Calculated properties

We ran PET-OMat-S (machine-learned potential) on Hf2ZrGa3 (Cmmm) and found that its volume is 18.5 Å³ per atom.
When Sc2HfPt3 (Immm) is calculated with r2SCAN, the computed band gap is 0.00 eV.
When Sr2CoZnO2Se2 (P3m1) (-0.5% uniaxial strain along [11-20]) is calculated with v2-sregTM (remark: not the ground state), the largest spin moment on one atom is 2.439 μB.
When C54 TiSi2 (Fddd) (+2% biaxial strain in the (010) plane) is calculated with MS2, the density of states within about 0.2 eV of the Fermi level is 0.367 states/eV per atom.
When InScGe2O7 (C2) (on the lattice of YScGe2O7) is calculated with r2SCANh, the computed band gap is 4.28 eV.
We ran PBEsol on Ga3AlPAs3 (P3m1) (-1% biaxial strain in the (0001) plane) (remark: without LO-TO splitting) and found that its highest zone-center phonon frequency is 380 cm⁻¹.
We ran r2SCAN on Ti3S3Se2Te (R3) (at 1.5 GPa) and found that its computed band gap is 0.00 eV.
When solid hydrogen peroxide (HO) (at 2 GPa) is calculated with r2SCAN+D3(BJ), the volume is 6.9 Å³ per atom. When HO (P41212) at ambient pressure is measured, the volume is 8.24 Å³/atom (diffraction).